According to r²SCAN+U, BaNi2TiO6 (C2/m) has a cell volume per atom of 12.3 Å^3/atom.

According to r2SCAN meta-GGA, ZnGaAlO4 (P4122) has a cell volume per atom of 9.8 Å^3/atom.

At the r²SCAN+rVV10 level, AuSb4P5 (P21) shows a cell volume per atom of 23.8 Å^3/atom.

At the r2SCAN meta-GGA level, Sc2O3 (R-3c) (no spin) shows a cell volume per atom of 11.7 Å^3/atom. As measured, Sc2O3 (Ia-3) has a volume of 11.92 Å³/atom (diffraction).

At the r2SCAN meta-GGA level, GaAlBN3 (P21) shows a cell volume per atom of 9.9 Å^3/atom.

According to r2SCAN meta-GGA, GdTaB4 (P6/mmm) has a cell volume per atom of 10.5 Å^3/atom.

At the r²SCAN+rVV10 level, KV3Te3 (P21/m) (NSP calculation) shows a cell volume per atom of 25.1 Å^3/atom.

According to SCAN, AlPO4 (I-4) has a cell volume per atom of 15.2 Å^3/atom. Experiment gives AlPO4 (I-4) a volume of 12.94 Å³/atom (diffraction).

According to HSE06 hybrid DFT, CsNiO2 (I-42d) has a cell volume per atom of 17.6 Å^3/atom.

According to r²SCAN+U, Ni6MoO9 (R-3) has a cell volume per atom of 10.0 Å^3/atom.

At the r2SCAN meta-GGA level, VCr2B4 (Immm) shows a cell volume per atom of 8.2 Å^3/atom.

According to r²SCAN+rVV10, Rh2ZrS5 (P-1) has a cell volume per atom of 18.9 Å^3/atom.

According to r²SCAN+rVV10, Ge2WSe7 (Pc) has a cell volume per atom of 28.4 Å^3/atom.

According to r²SCAN+rVV10, LaSmSiO5 (P21/c) has a cell volume per atom of 13.8 Å^3/atom.

According to r2SCAN meta-GGA, Cs2SiF6 (Fm-3m) has a cell volume per atom of 19.5 Å^3/atom. In experiments on it, the volume is 19.52 Å³/atom (diffraction).

At the r²SCAN+rVV10 level, Ru2Pd3Sb5 (P21/c) shows a cell volume per atom of 19.2 Å^3/atom.

According to r2SCAN meta-GGA, Ti7WCo16Si8 (Fm-3m) has a cell volume per atom of 11.7 Å^3/atom.

At the r2SCAN meta-GGA level, Ti2VCN2 (R3m) shows a cell volume per atom of 9.4 Å^3/atom.

According to r2SCAN meta-GGA, ReFeNi2 (P4/mmm) has a cell volume per atom of 11.8 Å^3/atom.

At the r²SCAN+U+rVV10 level, BiCoMn2O6 (P42/n) shows a cell volume per atom of 10.6 Å^3/atom.

According to HSE06 hybrid DFT, ThVO3N (C2/m) has a cell volume per atom of 14.5 Å^3/atom.

According to r2SCAN meta-GGA, CaBe2N2 (I4/mcm) has a cell volume per atom of 10.5 Å^3/atom. When it is measured, the volume is 10.64 Å³/atom (diffraction).

According to r²SCAN+rVV10, AgSc2O2(PO4) (P212121) has a cell volume per atom of 11.9 Å^3/atom.

According to r2SCAN meta-GGA, NbNiSi (P-62m) has a cell volume per atom of 13.5 Å^3/atom.